When NiTeSe (11-20) (P3m1, no. 156) (9.3 Å film) is calculated with PBEsol, the average distance from each atom to its closest neighbor is 2.364 Å, the slab thickness between the outermost nuclei is 7.575 Å and the min. internuclear distance is 2.281 Å.
We ran PBEsol on Li3NaH4 (Pm-3m, no. 221) and found that its D_calc is 1.030 g/cm^3, its average distance from each atom to its closest neighbor is 2.128 Å, its a-axis length is 4.256 Å, its mean bond length at the Li site for 6-fold coordination is 2.128 Å and its mean bond length at the Na site for 6-fold coordination is 2.128 Å.
We ran MACE-MPA-0 (machine-learned potential) on ZnGeSn2O6 (R3, no. 146) and found that its elastic modulus C44 is 52.96 GPa, its ν (Hill average) is 0.346, its longitudinal wave velocity of the polycrystalline aggregate is 5.634 km s⁻¹, its transverse wave speed cT in a polycrystalline solid is 2.734 km s⁻¹ and its elastic Debye temperature θD is 393.5 K.
When wurtzite aluminum phosphide (10-10) (10.0 Å film) is calculated with PBE+D3, the calculated direct band gap is 2.032 eV. Experimentally, bulk AlP (F-43m) has a smallest direct gap of 3.6 eV (298 K).
When a (11-20)-oriented surface of vanadium monoselenide (VSe) (P6_3/mmc, no. 194) (7.3 Å film) is calculated with r2SCAN+rVV10 (remark: not the ground state; doubtful: it includes the strain energy of another functional's geometry), the surface energy is 1.2 J m⁻².
We ran PBE on ScRbO2 (11-20) (P6_3/mmc, no. 194) (6.6 Å film) and found that its average distance from each atom to its closest neighbor is 2.195 Å, its slab thickness between the outermost nuclei is 6.605 Å and its min. internuclear distance is 1.965 Å.
When a neutral O interstitial defect (O_i) in LiNaAsPN4 (I-4, no. 82) (32-atom cell) is calculated with HSE06@PBE, the calculated maximum gap around the Fermi energy is 4.349 eV and the calculated HOMO-LUMO gap is 4.349 eV.
When GeSeS (I2_12_12_1, no. 24) is calculated with PBEsol, the mixing enthalpy with respect to I-42d GeSe2 and I-42d GeS2 is 3.851 meV/atom.
When a Ge-on-In substitution (Ge_In) in Ga3InS6 (R3, no. 146) (1 in 4) is calculated with HSE06, the total magnetic moment per cell is 1 μB and the max. atomic spin moment ms is 0.118 μB.
We ran PBE on an In-on-Ge substitution (In_Ge) in Ge3Si3N8 (R3, no. 146) (1 in 6) (remark: doubtful) and found that its total magnetic moment per cell is 0.995 μB and its max. atomic spin moment ms is 0.161 μB.
We ran PBEsol on GaInSc2Mg2C4 (I-42m, no. 121) and found that its E_f is 0.5 eV per atom.
When a Bi-on-Te substitution (Bi_Te) in cesium tellurium chloride (Cs2TeCl6) (Fm-3m, no. 225) (1 in 4) is calculated with PBEsol, the calculated maximum gap around the Fermi energy is 2.269 eV and the calculated HOMO-LUMO gap is 0.000 eV. Measurements on undoped Cs2TeCl6 (Fm-3m) find an optical gap of 2.51 eV (powder, optical absorption edge).